clinopyroxene MgGeO3 (space group C2/c) / GGA-PBEsol / unit cell dimension a: 9.604 Å / unit-cell parameter b: 8.935 Å / c lattice constant: 5.172 Å / crystal density: 4.415 g cm⁻³ / angle β between the conventional lattice vectors a and c: 100.7 degrees / longest center-to-vertex distance in the Ge coordination polyhedron: 1.818 Å [experiment: a = 9.604, b = 8.937, c = 5.16 Å (298 K, X-ray powder diffraction, on the paper's own axes); MgGeO3 (ilmenite, R-3): density = 4.97 g/cm³]